Compound & Space group & System & Method & Result & lab value \\
\hline
tetragonal La$_4$PdIn$_3$ & P4/mmm, no. 123 & - & r²SCAN & average partial charge on lanthanum by Bader partitioning 1.22 e; average partial charge on palladium by Bader partitioning -1.47 e; average partial charge on indium by Bader partitioning -1.14 e & - \\
tetragonal Sc$_2$IrAgC & P4/mmm, no. 123 & - & r²SCAN & scandium 3d occupation number per atom 1.8; mean energy of the filled scandium 3d states measured from the Fermi level -2.63 eV; iridium 5d occupation number per atom 7.6; mean energy of the filled iridium 5d states measured from the Fermi level -3.61 eV; silver 4d occupation number per atom 9.8; mean energy of the filled silver 4d states measured from the Fermi level -5.18 eV & - \\
cubic Fe$_3$Si & Pm$\bar{3}$m, no. 221 & - & r²SCAN & modulus of rigidity 78.9 GPa; elastic modulus (E) 205 GPa; Poisson's ratio σ 0.30; mass density 6.98 g/cc; bulk modulus under hydrostatic loading 168 GPa; universal anisotropy 2.2 & Fe3Si (Fm-3m): shear modulus = 88 GPa (experimental value quoted from Rausch and Kayser), Young's modulus = 228 GPa (experimental value quoted from Rausch and Kayser), density = 7.191 g/cm³ (single crystal, 293 K) \\
Pd4In3Ga4 & Immm & - & r²SCAN & palladium 4d occupation number per atom 9.3; mean energy of the filled palladium 4d states measured from the Fermi level -3.64 eV; indium 5s occupation number per atom 1.1; mean energy of the filled indium 5s states measured from the Fermi level -5.86 eV; indium 5p occupation number per atom 1.9; mean energy of the filled indium 5p states measured from the Fermi level -3.97 eV & - \\
monoclinic YNi$_3$P$_2$ & C2/m, no. 12 & - & r²SCAN & C46 2.1 GPa & - \\
GdO(OH) & P21/m & - & r²SCAN & gadolinium 5d occupation number per atom 1.2; normalized first moment of the occupied Gd 5d projected density of states about the VBM -2.25 eV; gadolinium 4f occupation number per atom 7.1; normalized first moment of the occupied Gd 4f projected density of states about the VBM -2.06 eV; oxygen 2p occupation number per atom 4.9; normalized first moment of the occupied O 2p projected density of states about the VBM -2.09 eV & - \\
cubic Fe$_2$TiGa & Fm$\bar{3}$m, no. 225 & - & r²SCAN & magnetic moment 0.92 Bohr magnetons per atom & - \\
tetragonal Y$_3$Ir$_2$Ga & P4/mmm, no. 123 & - & r²SCAN & gallium 4p occupation number per atom 2.2; mean energy of the filled gallium 4p states measured from the Fermi level -2.13 eV & - \\
triclinic CsInSn$_2$F$_8$ & P$\bar{1}$, no. 2 & - & r²SCAN & energy separation ΔE to the next valence band 0.11 eV & - \\
rhombohedral Li$_4$ScNp$_3$S$_8$ & R$\bar{3}$m, no. 166 & - & r²SCAN & absolute value of the spin moment μ$_S$ at the Np site (SOC included) 3.45 Bohr magnetons; total spin mag. moment incl. SO coupling 11.62 μB per formula unit & - \\
rhombohedral Sr$_8$Bi$_3$AsI$_4$ & R$\bar{3}$m, no. 166 & - & r2SCAN+rVV10 & shortest Sr–As distance 3.14 Å; shortest Sr–Bi distance 3.25 Å; shortest Sr–I distance 3.54 Å & - \\
Ca2MgSb2 & P21/c & - & r2SCAN+rVV10 shifted to the HSE06 gap & computed absorption edge offset above E$_g$ 0.64 eV; direct absorption edge (α = 10 μm⁻¹) 2.35 eV; direct optical absorption coefficient α at λ = 589 nm 2.9 per μm; ideal solar cell efficiency for a 0.5 μm thick absorber with direct absorption only 16.4 % & - \\
tetragonal V$_4$SiSb$_2$ & I4/mcm, no. 140 & 121Sb Mössbauer spectrum & r²SCAN & Sb Mössbauer isomer shift with respect to InSb 1.34 mm/s; eQV_zz(Sb) 3.72 mm/s; principal component of the electric field gradient at the antimony site -8.49 ×10²¹ V/m²; asymmetry parameter of the electric field gradient at Sb 0.33 & - \\
hexagonal Ba$_3$Sr$_3$InGa$_2$ & P$\bar{6}$2m, no. 189 & - & r²SCAN & gallium 4s occupation number per atom 1.7; mean energy of the filled gallium 4s states measured from the Fermi level -5.48 eV; gallium 4p occupation number per atom 3.3; mean energy of the filled gallium 4p states measured from the Fermi level -0.76 eV & - \\
CoSb2S2O4F12 & P-1 & - & r2SCAN+U+rVV10 & C44 5.2 GPa; C55 10.3 GPa; C66 13.2 GPa; C14 -4.6 GPa; C15 -0.5 GPa; C16 -1.5 GPa & - \\
monoclinic Nb$_2$VSe$_4$ & C2/m, no. 12 & - & r²SCAN & magnetic moment 0.00 Bohr magnetons per atom & - \\
orthorhombic Ni$_6$Cu$_5$Si & Cmmm, no. 65 & - & r²SCAN & maximum ρλ over the transport axes 17.4 ×10⁻¹⁶ Ω m² & - \\
monoclinic C$_{12}$H$_{11}$N$_3$O & P2$_1$, no. 4 & - & r2SCAN+rVV10 & principal component of the electric field gradient at the oxygen site 22.2 ×10²¹ V/m²; asymmetry parameter of the electric field gradient at O 0.78; O NQCC (absolute value) 13.7 MHz; highest ν$_{NQR}$(O) 3.77 MHz & - \\
NbNiRhGa & I-4m2 & - & r²SCAN & volume-normalised absorption cross-section of a small spherical particle in water over 400–700 nm 9.0 μm²/μm³; volume-normalised absorption cross-section of a small spherical particle in water over 700–1350 nm 3.3 μm²/μm³ & - \\
PtS2 & Pnma & - & r²SCAN & average partial charge on platinum by Bader partitioning 0.53 e; average partial charge on sulfur by Bader partitioning -0.26 e & - \\
monoclinic K$_3$DyHo$_2$O$_6$ & C2/m, no. 12 & - & r2SCAN shifted to the HSE06 gap & static index of refraction (electronic only) 1.80; optical dielectric constant 3.25; n at 589 nm 1.83; zero-frequency electronic birefringence Δn(0) 0.071; birefringence (λ = 589 nm) 0.076; Abbe no. 43 & - \\
orthorhombic LaPTe & Pnma, no. 62 & - & r2SCAN+rVV10 & lanthanum 5d occupation number per atom 2.0; normalized first moment of the occupied La 5d projected density of states about the VBM -2.75 eV; lanthanum 4f occupation number per atom 0.2; normalized first moment of the occupied La 4f projected density of states about the VBM -1.33 eV; phosphorus 3p occupation number per atom 3.5; normalized first moment of the occupied P 3p projected density of states about the VBM -3.37 eV & - \\
orthorhombic BaRh$_2$Al$_5$ & Immm, no. 71 & - & r²SCAN & maximum ρλ over the transport axes 21.5 ×10⁻¹⁶ Ω m² & - \\
Sc3Au4Si2 & C2/m & - & r²SCAN & 450 nm reflectance 46 %; 550 nm reflectance 50 %; 633 nm reflectance 50 %; 650 nm reflectance 50 % & - \\